ZnSnO2 (space group P4mm) was studied in SevenNet-l3i5+D3(BJ) (machine-learned potential), where its formation energy equals -1.2 eV per atom. Within r2SCAN meta-GGA, CsHg₄As₃ (space group P4/mmm) is found to have a density of states within about 0.2 eV of the Fermi level of 0.325 states/eV per atom. Within DFT (PBEsol), TaPbCSn (space group P3m1) is found to have a density of states within about 0.2 eV of the Fermi level of 0.889 states/eV per atom. A nanosheet of Ge₄SeS₇ was studied in DFT (PBE) (remark: doubtful), where its ionization potential equals 6.1 eV. Cd₄S₃Te (space group P3m1) (-3.6% biaxial strain in the (0001) plane) was studied in vdW-DF-C09, where its energy relative to the unstrained cell equals 19.17 meV/atom and its mean in-plane stress, positive in tension equals -3.188 GPa. Pt6GeSi2 (space group P-6) was studied in r2SCAN meta-GGA, where its lattice constant a equals 6.535 Å, its lattice constant c equals 3.617 Å, its density equals 16.13 g/cm³, its mean distance to the nearest neighbour equals 2.457 Å, its shortest distance from Si to its first shell of neighbours equals 2.414 Å and its longest distance from Si to its first shell of neighbours equals 2.647 Å. A nanosheet of SnSSe was studied in r2SCAN meta-GGA, where its ionization potential equals 6.5 eV. Mg₂SnGeO₆ (space group R3) (+0.8% uniaxial strain along [1-100]) was studied in vdW-DF-C09, where its mean electron effective mass equals 0.30 electron masses. Within GFN1-xTB (tight binding), W₃MoS₈ (space group P6̄m2) (+1.2% shear strain between [0001] and [11-20]) (remark: doubtful: it relaxed to a cell whose proportions differ from the given one's by over 8%) is found to have a computed band gap of 0.8 eV. When Mo0.25W0.75S2 (alloy, P63/mmc) is measured, the optical gap is 1.9 eV (1 layer, reflectance contrast at room temperature). ZnTe (space group F4̄3m) was studied in GW (G₀W₀@PBE), where its computed band gap equals 2.3 eV. Experiment gives it a band gap of 2.26 eV (cubic, 300 K). bcc Fe (space group Im3̄m) was studied in AM05, where its bulk modulus equals 205 GPa. Experimentally, it has a bulk modulus of 168.3 GPa (300 K). KNO₃ (space group R3m) was studied in DFT (PBE), where its static dielectric constant equals 5. In experiments on KNO3 (Pnma), the static permittivity is 4.37 (powder, 293 K, radio-frequency dielectric measurement). PbCdSeTe (space group R3m) (-0.8% uniaxial strain along [0001]) was studied in r2SCAN meta-GGA, where its lattice constant a equals 4.339 Å, its lattice constant c equals 21.04 Å, its density equals 7.643 g/cm³, its mean distance to the nearest neighbour equals 2.984 Å, its shortest distance from Se to its first shell of neighbours equals 2.898 Å and its longest distance from Se to its first shell of neighbours equals 3.098 Å. MgRuSn₄ (space group I4/mcm) (+2.4% biaxial strain in the (001) plane) was studied in DFT (PBE), where its mean in-plane stress, positive in tension equals 3.508 GPa. Mo5B2Si (space group I4/mcm) was studied in DFT-LDA, where its density of states within about 0.4 eV of the Fermi level equals 0.636 states/eV per atom. Within PET-MAD-S 1.6 (machine-learned potential), Au₃CuSn₄ (space group P3̄m1) (+1.6% uniaxial strain along [1-100]) is found to have a volume of 22 Å³ per atom.